[RPBE] monoclinic CsH2O4P (P21/m, #11): volume = 17 Å³/atom; vs observed: volume = 14.67 Å³/atom (diffraction)
[MS2] Mn2Mo3O8 (P63mc): spin moment of Mn = 4.01 μB, spin moment of Mo = 0.01 μB; vs observed: ordered moment = 4.2 μB (for Mn, 2 K, neutron powder diffraction)